Computed values

With DFT-r2SCAN, we obtain for Gd₅Ru₂O₁₂ (gadolinium ruthenium oxide) in No. 12 a largest atomic moment of 6.86 μB.
With DFT-r2SCAN, we obtain for SrNi₅Ge₃ (strontium nickel germanide) in No. 63 a volume of 15.0 Å³ per atom.
Calculations on LuOCl in No. 166 with r2SCAN+rVV10 yield a net magnetic moment of 0.00 μB per atom.
Calculations on NiTlO₃ perovskite in No. 14 with r2SCAN+U yield a formation energy of -0.89 eV per atom.
With DFT-r2SCAN, we obtain for TiO₂ (titanium oxide) in No. 227 a formation energy of -3.19 eV per atom. When TiO2 (phase not stated) is measured, the formation enthalpy is -912 kJ/mol (298 K).
Calculations on Mn₃V₂O₈ (manganese vanadium oxide) in No. 166 with r2SCAN+U yield a largest atomic moment of 4.17 μB, a magnetisation of 0.38 T and a lead of parallel spins over the best other order of -20 meV per magnetic atom. Experimentally, Mn3V2O8 (Cmce) has an ordered moment of 4 μB (for Mn, 3.04 K, neutron powder diffraction).
Calculations on LaYO3 in P21/m with DFT-r2SCAN yield a volume of 14.9 Å³ per atom.
With DFT-r2SCAN, we obtain for spinel Cr₂CdO₄ in No. 227 a density of 5.84 g/cm³, an energy above competing phases of -32 meV/atom and a cohesive energy of 4.90 eV/atom. Experiment gives it a density of 5.79 g/cm³ (cubic, 290 K).
Calculations on the Au-In-Bi compound Au₂In₂Bi in No. 164 (spin-paired calculation) with DFT-r2SCAN yield a density of 11.03 g/cm³, a cohesive energy of 2.94 eV/atom and a states at Fermi level of 0.40 per eV per atom.
With DFT-r2SCAN, we obtain for Ni2TiS4 in C2/m a formation energy of -0.89 eV per atom.
Calculations on MgHfO₃ (magnesium hafnium oxide) in No. 148 with DFT-HSE06 yield a calculated least direct gap of 6.78 eV.
Calculations on Cs₃V₂Br₉ (cesium vanadium bromide) in No. 194 with a test of r2SCAN+U+rVV10's magnetic order (no splitting calculated) yield a mean altermagnetic splitting in HSE06 of 0.000 eV.
With DFT-r2SCAN, we obtain for SnF₃ (tin fluoride) in No. 225 a volume of 20.6 Å³ per atom.
With r2SCAN+rVV10, we obtain for In₂Se₃ (indium selenide) in No. 160 a density of 5.68 g/cm³, an energy above competing phases of -27 meV/atom and a cohesive energy of 3.36 eV/atom. In experiments on In2Se3 (P63/mmc), the density is 5.67 g/cm³. In experiments on In2Se3 (phase not stated), the cohesive energy is 3.05 eV per atom (heats of formation).
Calculations on AlLiP₂S₆ in No. 149 with r2SCAN+rVV10 yield an energy above competing phases of 21 meV/atom.
With r2SCAN+rVV10, we obtain for CuFeCl₆ (copper iron chloride) in No. 13 a calculated band gap of 0.56 eV.